B3AlNAs3 (space group P3m1, #156); r²SCAN; V/N 14 Å³/atom
CH8AsN3O4 (space group P2_1/c, #14), under 4 GPa pressure; r2SCAN+D3(BJ)-ATM; V/N 8 Å³/atom [lab value: CH8AsN3O4 (P21/c) at ambient pressure: volume = 9.58 Å³/atom (295 K, diffraction)]
ordered LaAs0.8Sb0.2 (space group Immm, #71); PET-OMat-S (machine-learned potential); V/N 31 Å³/atom
tantalum germanide Ta7Ge (space group Pm-3, #200); PBEsol; minimum optical phonon frequency ω_min at the Γ point (imaginary modes negative) 90.00 cm-1
Mg-Hf-Y-Ag compound MgHfYAg (space group P4mm, #99), using the MgHfZrAg cell parameters; r²SCAN; ⟨d_NN⟩ 2.919 Å; avg. NN distance at the Y site (12 neighbors) 3.240 Å
Li2AgAuP4 (space group P1); HSE06; theoretical electronic band gap 0.7 eV
strontium indium selenide Sr2In2Se5 (space group Ima2, #46); r²SCAN; lattice parameter a 18.76 Å; unit cell dimension b 7.784 Å; c lattice constant 7.357 Å; mass per unit volume 4.944 g/cm3; ⟨d_NN⟩ 2.724 Å
Mg-Cd-Cu-Sn compound MgCdCu3Sn (space group P6_3mc, #186), using the MgCdCu3Ga cell parameters; WC; DOS within ~0.4 eV of E_F 0.231 states/eV per atom
ordered Ga0.5Al0.5As0.5Sb0.5 (space group P2/m, #10); PET-OMAD-S (machine-learned potential); V/N 26 Å³/atom
Ta3TiC2Ge2 (space group P3m1, #156); PET-MAD-S 1.6 (machine-learned potential); V/N 14 Å³/atom
Ti3MoC3N (space group R3m, #160), -1.5% equibiaxial strain in (10-10); r²SCAN; theoretical electronic band gap 0.0 eV
indium chromium nickel selenide InCr4NiSe8 (space group F-43m, #216); HSE06 (remark: doubtful: the run may have ended in a false, metastable or unconverged electronic or spin state); theoretical electronic band gap 0.0 eV
Ca-Mg-Zn-Cu compound CaMg5ZnCu (space group C2, #5); r²SCAN; DOS within ~0.4 eV of E_F 0.436 states/eV per atom
Sn2Pb9Si5 (space group R3m); BEEF-vdW (remark: doubtful); DOS within ~0.4 eV of E_F 0.481 states/eV per atom
Fe-Pt-Cu compound FePtCu (space group Imm2, #44), parallel (FM) spin order; WC; theoretical electronic band gap 0.0 eV
Au-Ni-In-Sn compound AuNi2InSn4 (space group P-3m1, #164), +0.5% equibiaxial strain in (11-20); HSE06; V/N 21 Å³/atom
Ti-Co-Sn compound TiCo2Sn (space group P4/mmm, #123); r²SCAN; net spin moment 0.5 μB per atom [lab value: TiCo2Sn (full Heusler, Fm-3m): saturation moment per atom = 0.49 μB]
GdTe2 (space group P4/nmm), -1% uniaxial strain along [001]; HSE06; theoretical electronic band gap 0.0 eV
In2Al5Sb6As (space group R3m, #160); HSE06; theoretical direct band gap 0.573 eV; median of the optical transition energies 4.139 eV
Cu-In-Sn compound CuInSn6 (space group R-3, #148), -2.4% strain applied along the [1-100] axis; HSE06; V/N 26 Å³/atom
Al5P2As3 (space group I-4m2), at 4 GPa; HSE06; lattice parameter a 3.898 Å; c lattice constant 27.53 Å; mass per unit volume 3.348 g/cm3; ⟨d_NN⟩ 2.381 Å; shortest bond length from Al to its first coordination sphere 2.352 Å; maximum first-shell bond length around aluminum 2.409 Å
Pb2Si3C2Ge3 (space group R3m); MS2; DOS within ~0.2 eV of E_F 0.196 states/eV per atom
BaSiBi2 (space group Cmcm, #63); PBEsol (remark: doubtful); DOS within ~0.2 eV of E_F 0.396 states/eV per atom
ordered HfS0.5Se1.5 (space group P3m1, #156); rev-vdW-DF2; hole conductivity effective mass (directional harmonic mean) 0.250 m_e; Voigt–Reuss–Hill shear modulus 25.43 GPa; E_VRH 61.68 GPa; elastic stiffness c11 125.2 GPa; elastic stiffness c12 24.81 GPa